Calculated properties

When Sn (space group Fd-3m, no. 227) (under an applied pressure of 8 GPa) is calculated with PBE, the volume is 31.7 Å³/atom. In experiments on Sn (Fd-3m) at ambient pressure, the volume is 34.19 Å³/atom (diffraction).

When SrMg2P2 (space group P-3m1) is calculated with PBE, the volume is 23.4 Å³/atom.

When MoReS4 (space group P-6m2) is calculated with LDA, the volume is 16.6 Å³/atom.

When LuGa2AlS6 (space group R3) is calculated with MACE-MPA-0+D3(BJ) (machine-learned potential), the volume is 19.2 Å³/atom.

When SnGeSi2O8 (space group Imm2) is calculated with SevenNet-0 (machine-learned potential), the volume is 9.6 Å³/atom.

When TiSiO4 (space group Pnc2) (-2% biaxial strain in the (001) plane) is calculated with rigid-ion Morse (force field) (remark: doubtful: it relaxed to a cell whose proportions differ from the given one's by over 8%), the volume is 9.6 Å³/atom.

When wurtzite ZnTe (under an applied pressure of 6 GPa) is calculated with PBEsol, the volume is 25.4 Å³/atom. Experiment gives ZnTe (P63mc) at ambient pressure a volume of 27.59 Å³/atom (diffraction).

We ran PBEsol on wurtzite GaP (space group P63mc, no. 186) and found that its volume is 20.1 Å³/atom. Experimentally, GaP (F-43m) has a volume of 20.24 Å³/atom (diffraction).